Computed values

ordered CdTe₀.₅S₀.₅ (P4̄m2), P-for-S substitution, 1 in 8 | DFT (PBE) | unit-cell parameter a 4.429 Å | cell parameter along the c axis 6.308 Å | mean dopant–neighbour distance over the 4 closest atoms 2.539 Å | volume change per atom -0.195 %
Hf₂AsO₂Cl (P2₁) | DFT (PBE) | unit-cell parameter a 5.660 Å | unit-cell edge length b 5.748 Å | cell parameter along the c axis 5.983 Å | ρ 8.532 g/cm^3 | nearest-neighbor distance averaged over all atoms 2.244 Å | lattice angle β of the conventional cell 93.04 deg
B2 CoFe (Pm-3m) | DFT (PBEsol) | unit-cell parameter a 2.799 Å | ρ 8.691 g/cm^3 | nearest-neighbor distance averaged over all atoms 2.424 Å | min. internuclear distance 2.424 Å [expt.: a = 2.856 Å, density = 8.23 g/cm³ (wairauite, calculated from X-ray cell)]
silica (P2₁) | DFT (PBEsol) | unit-cell parameter a 4.983 Å | unit-cell edge length b 8.322 Å | cell parameter along the c axis 5.069 Å
niobium phosphide (I4₁md) | DFT (PBE) | unit-cell parameter a 3.344 Å | cell parameter along the c axis 11.46 Å | ρ 6.422 g/cm^3 | nearest-neighbor distance averaged over all atoms 2.544 Å | min. internuclear distance 2.544 Å [expt.: a = 3.331, c = 11.365 Å, density = 6.5 g/cm³ (tetragonal, 298 K)]
ordered W₀.₅Mo₀.₅SSe (P3m1) | PBE+D3(BJ) | unit-cell parameter a 3.214 Å | cell parameter along the c axis 12.44 Å
hafnium silicate (Cmmm), Sc-for-Hf substitution, 1 in 4 | DFT (r2SCAN) | unit-cell parameter a 6.322 Å | unit-cell edge length b 6.525 Å | cell parameter along the c axis 2.929 Å | mean dopant–neighbour distance over the 6 closest atoms 2.076 Å | volume change per atom -0.092 %
Ga6AlP2As5 (R3m) | DFT (r2SCAN) | unit-cell parameter a 3.965 Å | cell parameter along the c axis 67.96 Å
MgV2O6 (C2/m) | DFT (PBEsol) | unit-cell parameter a 9.872 Å | unit-cell edge length b 3.461 Å | cell parameter along the c axis 7.001 Å | ρ 3.116 g/cm^3 | nearest-neighbor distance averaged over all atoms 1.737 Å | lattice angle β of the conventional cell 98.07 deg [expt.: a = 9.296, b = 3.5, c = 6.741 Å (monoclinic brannerite-type, powder XRD, on the paper's own axes)]
ordered W₀.₂₅Mo₀.₇₅Te₂ (Pmm2), I-for-Te substitution (site 3 of 4), 1 in 16 | rVV10 | unit-cell parameter a 3.605 Å | unit-cell edge length b 14.21 Å | cell parameter along the c axis 6.241 Å | mean dopant–neighbour distance over the 3 closest atoms 2.826 Å | volume change per atom 0.132 %
Ni₆AlSi (P4/mmm) | DFT (PBE) | unit-cell parameter a 3.539 Å | cell parameter along the c axis 7.063 Å | ρ 7.643 g/cm^3 | nearest-neighbor distance averaged over all atoms 2.474 Å | average distance d_avg from Al to the 12 nearest atoms 2.525 Å
germanium monosulfide, sheet | DFT (PBE) | unit-cell parameter a 3.658 Å | unit-cell edge length b 4.465 Å | distance between the outermost atomic planes 2.558 Å
IrSn₂ (Fm3̄m), Pt-for-Ir substitution, 25% Pt | DFT (PBE) | unit-cell parameter a 6.461 Å | mean dopant–neighbour distance over the 8 closest atoms 2.823 Å | volume change per atom 1.063 %
NaBa₆Sc (P6̄m2) | DFT (PBE) | unit-cell parameter a 8.439 Å | cell parameter along the c axis 6.872 Å
Si₄C₃Sn (Cm) | DFT (PBE) | unit-cell parameter a 5.827 Å | unit-cell edge length b 3.354 Å | cell parameter along the c axis 11.71 Å | ρ 3.878 g/cm^3 | nearest-neighbor distance averaged over all atoms 1.955 Å | average distance d_avg from C to the 4 nearest atoms 1.979 Å
ordered Sn₀.₇₅Si₀.₂₅C (Amm2) | DFT (PBE) | unit-cell parameter a 3.470 Å | unit-cell edge length b 6.948 Å | cell parameter along the c axis 9.842 Å